Simulation summary

Li2LaCd (Fm-3m, No. 225), fixed Li2LaIn cell; MACE-MPA-0 (machine-learned potential); Voigt–Reuss–Hill shear modulus 11.97 GPa; Young's modulus (Voigt–Reuss–Hill average) 31.97 GPa; single-crystal elastic constant C11 49.42 GPa; single-crystal elastic constant C12 23.94 GPa; single-crystal elastic constant C44 11.48 GPa; Poisson's ratio (Voigt–Reuss–Hill average) 0.336
Al4NPAs2 (Cm, No. 8); MACE-MPA-0 (machine-learned potential); Voigt–Reuss–Hill shear modulus 31.05 GPa; Young's modulus (Voigt–Reuss–Hill average) 83.46 GPa; Poisson's ratio (Voigt–Reuss–Hill average) 0.344; estimated Vickers hardness (empirical correlation) 4.688 GPa; longitudinal sound velocity v_l (polycrystalline) 6.252 km/s; polycrystalline shear wave velocity 3.049 km/s
W5Ta (Cmmm, No. 65); EAM (force field); Voigt–Reuss–Hill shear modulus 137.5 GPa; Young's modulus (Voigt–Reuss–Hill average) 355.8 GPa; Poisson's ratio (Voigt–Reuss–Hill average) 0.293; longitudinal sound velocity v_l (polycrystalline) 4.995 km/s; polycrystalline shear wave velocity 2.700 km/s; Debye temperature (elastic) 355.0 K
In4Al4NP7 (Cm); GFN1-xTB (tight binding); Voigt–Reuss–Hill shear modulus 29.04 GPa; Young's modulus (Voigt–Reuss–Hill average) 76.28 GPa; Poisson's ratio (Voigt–Reuss–Hill average) 0.314; estimated Vickers hardness (empirical correlation) 4.385 GPa; longitudinal sound velocity v_l (polycrystalline) 5.402 km/s; polycrystalline shear wave velocity 2.816 km/s
BiSc2N3 (Immm, No. 71); PET-MAD-S 1.6+D3(BJ) (machine-learned potential); Voigt–Reuss–Hill shear modulus 117.5 GPa; Young's modulus (Voigt–Reuss–Hill average) 288.0 GPa
Sc4YN5 (R-3m, No. 166); MACE-MPA-0 (machine-learned potential); Voigt–Reuss–Hill shear modulus 150.1 GPa; Young's modulus (Voigt–Reuss–Hill average) 352.9 GPa; single-crystal elastic constant C11 380.1 GPa; single-crystal elastic constant C12 82.67 GPa; single-crystal elastic constant C13 75.34 GPa; single-crystal elastic constant C33 404.9 GPa
rocksalt InN (Fm-3m, No. 225); r²SCAN; Voigt–Reuss–Hill shear modulus 110.0 GPa; Young's modulus (Voigt–Reuss–Hill average) 275.8 GPa; single-crystal elastic constant C11 294.3 GPa; single-crystal elastic constant C12 132.4 GPa; single-crystal elastic constant C44 135.1 GPa
Sn7Si5 (C2, No. 5); PET-MAD-S 1.6 (machine-learned potential); Voigt–Reuss–Hill shear modulus 29.57 GPa; Young's modulus (Voigt–Reuss–Hill average) 75.05 GPa; Poisson's ratio (Voigt–Reuss–Hill average) 0.269; estimated Vickers hardness (empirical correlation) 4.465 GPa; longitudinal sound velocity v_l (polycrystalline) 4.445 km/s; polycrystalline shear wave velocity 2.498 km/s
RbAlO2 (Fd-3m, No. 227), fixed CsAlO2 cell; PET-OMat-S (machine-learned potential); Voigt–Reuss–Hill shear modulus 40.80 GPa; Young's modulus (Voigt–Reuss–Hill average) 104.2 GPa; single-crystal elastic constant C11 102.6 GPa; single-crystal elastic constant C12 65.16 GPa; single-crystal elastic constant C44 68.21 GPa; Poisson's ratio (Voigt–Reuss–Hill average) 0.276
antifluorite K2ReCl6 (Fm-3m, No. 225); GGA-PBE (remark: not the ground state); Voigt–Reuss–Hill shear modulus 6.23 GPa; Young's modulus (Voigt–Reuss–Hill average) 16.00 GPa; single-crystal elastic constant C11 19.10 GPa; single-crystal elastic constant C12 8.95 GPa; single-crystal elastic constant C44 7.15 GPa; maximum site-projected spin moment 2.341 μB [experiment: ordered moment = 2.7 μB (for Re, neutron diffraction)]
In2AsSb (P-4m2); GGA-PBEsol; Voigt–Reuss–Hill shear modulus 22.41 GPa; Young's modulus (Voigt–Reuss–Hill average) 58.42 GPa; single-crystal elastic constant C11 83.02 GPa; single-crystal elastic constant C12 26.38 GPa; single-crystal elastic constant C13 39.45 GPa; single-crystal elastic constant C33 69.41 GPa
ZrSF2 (P4/mmm, No. 123); r²SCAN; Voigt–Reuss–Hill shear modulus 43.71 GPa; Young's modulus (Voigt–Reuss–Hill average) 113.9 GPa; single-crystal elastic constant C11 235.3 GPa; single-crystal elastic constant C12 11.46 GPa; single-crystal elastic constant C13 14.23 GPa
Hg4SSe2Te (P3m1, No. 156); GGA-PBEsol (remark: doubtful); Voigt–Reuss–Hill shear modulus 10.23 GPa; Young's modulus (Voigt–Reuss–Hill average) 28.69 GPa; single-crystal elastic constant C11 61.15 GPa; single-crystal elastic constant C12 48.73 GPa; single-crystal elastic constant C13 35.44 GPa; single-crystal elastic constant C33 81.19 GPa
Ge7Si (P3m1, No. 156); MACE-MPA-0 (machine-learned potential); Voigt–Reuss–Hill shear modulus 44.91 GPa; Young's modulus (Voigt–Reuss–Hill average) 112.6 GPa; single-crystal elastic constant C11 137.5 GPa; single-crystal elastic constant C12 50.21 GPa; single-crystal elastic constant C13 37.14 GPa; single-crystal elastic constant C33 161.7 GPa
AgVO3 (Fd-3m, No. 227), fixed AgSbO3 cell; PET-MAD-S 1.6+D3(BJ) (machine-learned potential); Voigt–Reuss–Hill shear modulus 19.37 GPa; Young's modulus (Voigt–Reuss–Hill average) 54.36 GPa; single-crystal elastic constant C11 114.4 GPa; single-crystal elastic constant C12 83.68 GPa; single-crystal elastic constant C44 22.60 GPa; Poisson's ratio (Voigt–Reuss–Hill average) 0.404
TaN (Fm-3m), on the lattice of ZrN; PET-OMat-S (machine-learned potential); Voigt–Reuss–Hill shear modulus 54.18 GPa; Young's modulus (Voigt–Reuss–Hill average) 149.9 GPa; single-crystal elastic constant C11 353.2 GPa; single-crystal elastic constant C12 143.9 GPa; single-crystal elastic constant C44 33.72 GPa; Poisson's ratio (Voigt–Reuss–Hill average) 0.383 [experiment: unstrained TaN (hexagonal): Young's modulus = 590 GPa]
HfSe2 (P6_3mc, No. 186); PBE+D3(BJ); Voigt–Reuss–Hill shear modulus 21.98 GPa; Young's modulus (Voigt–Reuss–Hill average) 54.74 GPa; single-crystal elastic constant C11 117.8 GPa; single-crystal elastic constant C12 24.66 GPa; single-crystal elastic constant C13 9.49 GPa
Sc3BSn (Pm-3m, No. 221); DFT-LDA; Voigt–Reuss–Hill shear modulus 76.61 GPa; Young's modulus (Voigt–Reuss–Hill average) 180.5 GPa; single-crystal elastic constant C11 218.4 GPa; single-crystal elastic constant C12 30.85 GPa; single-crystal elastic constant C44 66.92 GPa; Poisson's ratio (Voigt–Reuss–Hill average) 0.178
Sc2YN3 (Immm, No. 71); GGA-PBE; Voigt–Reuss–Hill shear modulus 136.0 GPa; Young's modulus (Voigt–Reuss–Hill average) 326.4 GPa
Cd2Sc2AlGaO8 (Pm, No. 6); MACE-MPA-0 (machine-learned potential); Voigt–Reuss–Hill shear modulus 40.45 GPa; Young's modulus (Voigt–Reuss–Hill average) 110.9 GPa; Poisson's ratio (Voigt–Reuss–Hill average) 0.371; longitudinal sound velocity v_l (polycrystalline) 6.198 km/s; polycrystalline shear wave velocity 2.804 km/s; Debye temperature (elastic) 406.3 K
MgSnS2 (P4/mmm, No. 123); MACE-MPA-0 (machine-learned potential); Voigt–Reuss–Hill shear modulus 22.30 GPa; Young's modulus (Voigt–Reuss–Hill average) 58.98 GPa; single-crystal elastic constant C11 84.83 GPa; single-crystal elastic constant C12 46.95 GPa; single-crystal elastic constant C13 36.38 GPa; single-crystal elastic constant C33 89.90 GPa
ScAlTa2O8 (P2, No. 3); SevenNet-l3i5 (machine-learned potential); Voigt–Reuss–Hill shear modulus 76.58 GPa; Young's modulus (Voigt–Reuss–Hill average) 202.8 GPa; Poisson's ratio (Voigt–Reuss–Hill average) 0.324; longitudinal sound velocity v_l (polycrystalline) 6.502 km/s; polycrystalline shear wave velocity 3.315 km/s; Debye temperature (elastic) 494.9 K
CeO2 (P4_2/mnm, No. 136); GGA-PBE; Voigt–Reuss–Hill shear modulus 45.44 GPa; Young's modulus (Voigt–Reuss–Hill average) 122.2 GPa; E − E_fluorite 119.1 meV atom⁻¹ [experiment: CeO2 (Fm-3m): Young's modulus = 200 GPa (ceramic, 297 K); CeO2 (cubic fluorite, Fm-3m): shear modulus = 82.7 GPa (ceramic, ultrasonic shear sound speed and XRD density)]
fluorite-type PtGa2 (Fm-3m, No. 225); PET-OMat-S (machine-learned potential); Voigt–Reuss–Hill shear modulus 19.67 GPa; Young's modulus (Voigt–Reuss–Hill average) 55.11 GPa; single-crystal elastic constant C11 114.2 GPa; single-crystal elastic constant C12 81.93 GPa; single-crystal elastic constant C44 22.45 GPa; Poisson's ratio (Voigt–Reuss–Hill average) 0.401
NaLaZr2O6 (P4/mmm, No. 123); GGA-PBEsol; Voigt–Reuss–Hill shear modulus 77.40 GPa; Young's modulus (Voigt–Reuss–Hill average) 201.2 GPa; single-crystal elastic constant C11 310.4 GPa; single-crystal elastic constant C12 65.88 GPa; single-crystal elastic constant C13 106.0 GPa
ThRu2Si2 (I4/mmm); PET-OMat-S (machine-learned potential); Voigt–Reuss–Hill shear modulus 87.10 GPa; Young's modulus (Voigt–Reuss–Hill average) 221.5 GPa; single-crystal elastic constant C11 278.4 GPa; single-crystal elastic constant C12 146.6 GPa; single-crystal elastic constant C13 95.56 GPa; single-crystal elastic constant C33 238.7 GPa
LaYbAl2O6 (P-3m1, No. 164); MACE-MPA-0 (machine-learned potential); Voigt–Reuss–Hill shear modulus 39.67 GPa; Young's modulus (Voigt–Reuss–Hill average) 107.1 GPa; single-crystal elastic constant C11 133.9 GPa; single-crystal elastic constant C12 92.19 GPa; single-crystal elastic constant C13 103.4 GPa; single-crystal elastic constant C33 268.4 GPa
MgCu3O4 (P3m1); PET-OMat-S (machine-learned potential); Voigt–Reuss–Hill shear modulus 27.41 GPa; Young's modulus (Voigt–Reuss–Hill average) 76.85 GPa; single-crystal elastic constant C11 170.3 GPa; single-crystal elastic constant C12 116.0 GPa; single-crystal elastic constant C13 102.5 GPa; single-crystal elastic constant C33 193.8 GPa
Cs3SbAsBr9 (P3m1); PET-OMat-S (machine-learned potential); Voigt–Reuss–Hill shear modulus 4.59 GPa; Young's modulus (Voigt–Reuss–Hill average) 11.75 GPa; single-crystal elastic constant C11 14.60 GPa; single-crystal elastic constant C12 6.13 GPa; single-crystal elastic constant C13 5.61 GPa; single-crystal elastic constant C33 16.42 GPa
HfTiOs2As2 (Amm2, No. 38); PET-OMat-S (machine-learned potential); Voigt–Reuss–Hill shear modulus 57.03 GPa; Young's modulus (Voigt–Reuss–Hill average) 155.8 GPa
Ba2ScTaO6 (P4/mmm); GGA-PBE; Voigt–Reuss–Hill shear modulus 92.39 GPa; Young's modulus (Voigt–Reuss–Hill average) 228.3 GPa; single-crystal elastic constant C11 297.6 GPa; single-crystal elastic constant C12 84.28 GPa; single-crystal elastic constant C13 76.07 GPa
Na3As-type Na3Sb, fixed Na3Bi cell; PET-OMat-S (machine-learned potential); Voigt–Reuss–Hill shear modulus 8.72 GPa; Young's modulus (Voigt–Reuss–Hill average) 21.62 GPa; single-crystal elastic constant C11 28.48 GPa; single-crystal elastic constant C12 11.02 GPa; single-crystal elastic constant C13 2.69 GPa; single-crystal elastic constant C33 35.12 GPa